Simulation summary

Compound & Space group & Case & Theory & Result & experiment \\
\hline
WSSe & - & 2D form & DFT (PBE) & formation energy per atom -0.70 eV/atom & - \\
ZnS & P3m1, #156 & - & revPBE & volume per atom 21.2 A^3/atom & ZnS (P63mc): volume 19.81 Å³/atom (diffraction) \\